At the PBEsol level, cubic perovskite FeO3Sr in Pm-3m (without spin polarization) (remark: doubtful) shows a density of states within about 0.4 eV of the Fermi level of 1.238 states/eV per atom.
At the LDA level, FePtNi2 in P-6m2 (+2.4% uniaxial strain along [1-100]) shows a net moment of 1.0 μB per atom.
At the MACE-MPA-0 (machine-learned potential) level, In2TaVO8 (indium tantalum vanadium oxide) in Amm2 shows a volume of 15 Å³ per atom.
According to HSE06@PBE, AlB3N4 in C2/m has a computed smallest direct gap of 4.232 eV.
At the optB88-vdW level, WSSe in P-3m1 (+2.4% biaxial strain in the (0001) plane, other dimensions held) shows a computed smallest direct gap of 1.444 eV. In experiments on WSSe (alloy, P63/mmc), the optical gap is 1.77 eV (1 layer, micro-photoluminescence peak).
At the PBEsol level, Pb7SSe3Te3 in Cm shows a volume of 30 Å³ per atom.
At the MACE-MPA-0 (machine-learned potential) level, LiPt3 intermetallic in Pm-3m shows a shear modulus (Hill average) of 77.89 GPa, a Young's modulus (Hill average) of 203.0 GPa, an elastic constant C11 of 242.0 GPa, an elastic constant C12 of 136.9 GPa, an elastic constant C44 of 101.5 GPa and a Poisson's ratio (Hill average) of 0.303.
According to LAK, RuCo2NiSi8 (ruthenium cobalt nickel silicide) in Cmmm has a density of states within about 0.4 eV of the Fermi level of 0.299 states/eV per atom.
According to MACE-MPA-0 (machine-learned potential), TiInO3 (titanium indium oxide) in R3c has a bulk modulus of 156 GPa.
At the PET-OMat-S+D3(BJ) (machine-learned potential) level, hexagonal CrSi2 (uniaxially strained by +1.2% along [0001]) shows a volume of 12 Å³ per atom. Experiment gives unstrained CrSi2 (P6422) a volume of 12.02 Å³/atom (diffraction).
At the PBEsol level, Pt3Zn3Sn2 intermetallic in Pmm2 (biaxially strained by -2% in the (010) plane) shows a density of states within about 0.2 eV of the Fermi level of 0.344 states/eV per atom and a mean in-plane stress, positive in tension of -3.147 GPa.
At the r²SCAN level, WN (tungsten nitride) in P63mc shows a density of 13.97 g/cm³, a mean distance to the nearest neighbour of 1.999 Å, a lattice constant a of 2.902 Å, a lattice constant c of 6.448 Å and a mean distance from the W site to its 4 nearest neighbours of 2.056 Å. Experiment gives WN (hexagonal, P-6m2) a density of 15940 kg/m³.
According to PBE+U, Ba3SrCrO6 (barium strontium chromium oxide) in C2/c has a net moment of 0.2 μB per atom.
At the r²SCAN level, AsB2N in P-4m2 (biaxially strained by +1% in the (110) plane) shows a lowest optical phonon at the zone centre (negative if imaginary) of 320.2 cm⁻¹.
According to PBEsol, γ-N4Si3 in Fd-3m has a computed band gap of 3.2 eV. As measured, it has a band gap of 4.8 eV (cubic spinel, powder, soft X-ray absorption and emission spectroscopy).
According to PBEsol+D3, 2H delafossite AlCuO2 (biaxially strained by +1.2% in the (0001) plane) has a volume of 10 Å³ per atom. In the lab, unstrained AlCuO2 (P63/mmc) shows a volume of 9.99 Å³/atom (diffraction).
At the GFN1-xTB (tight binding) level, CGe3 in P-6m2 (remark: without LO-TO splitting) shows a top optical phonon of 777 cm⁻¹.
According to PBEsol, Cd3In intermetallic in Immm has a lattice constant a of 2.926 Å, a lattice constant b of 5.547 Å, a lattice constant c of 11.12 Å, a density of 8.319 g/cm³, a mean distance to the nearest neighbour of 2.926 Å and a shortest distance from In to its first shell of neighbours of 2.926 Å.
At the PBEsol level, Al2As7B3Ga2 in I-4m2 (pressure: 10 GPa) shows a computed band gap of 0.3 eV.
At the PET-MAD-S 1.6 (machine-learned potential) level, Sn3Sb5 (tin antimonide) in P4mm shows a bulk modulus of 36 GPa.
At the PET-OMat-S (machine-learned potential) level, Be3HgS2Se2 in R3m shows a lowest optical phonon at the zone centre (negative if imaginary) of 27.11 cm⁻¹.
According to r²SCAN, Ba2TiSnO6 (barium titanium tin oxide) in P4/mmm (biaxially strained by -1% in the (110) plane) has a strain normal to the (110) plane of 0.706 %.
According to PBE, BaSrHf2O6 in P4/mmm (at 9 GPa) (remark: doubtful) has a hole mass (harmonic mean over directions) of 1.228 m_e.
At the r²SCAN level, AlAs2Ga3P2 in Amm2 shows a computed band gap of 1.5 eV.